DFT results

Q: What does GGA-PBEsol give for Fe3 Ni1 S6 in No. 148?
A: The electronic DOS in a window of about ±0.2 eV centered on the Fermi energy is 0.968 states/eV per atom, the spin polarization near the Fermi level is -42.85 % and the maximum spin magnetic moment on a single atom is 1.068 μB.

Q: What does LDA give for Mg1 Pb1 S2 in No. 59?
A: The calculated direct band gap is 1.737 eV.

Task: estimate the GGA-PBEsol result for PdSe2 in Pa-3 (at 15 GPa).
Answer: V/N 17 Å^3/atom
Measurements on PdSe2 (Pbca) at ambient pressure find a volume of 21.20 Å³/atom (diffraction).

Q: What does r2SCAN+rVV10 give for Au1 In1 Pd1 in No. 107 (uniaxial [001] strain of -1.5%)?
A: The electronic DOS in a window of about ±0.2 eV centered on the Fermi energy is 0.340 states/eV per atom and the mean Fermi velocity ⟨v$_{F}$⟩ is 10.98 10⁵ m/s.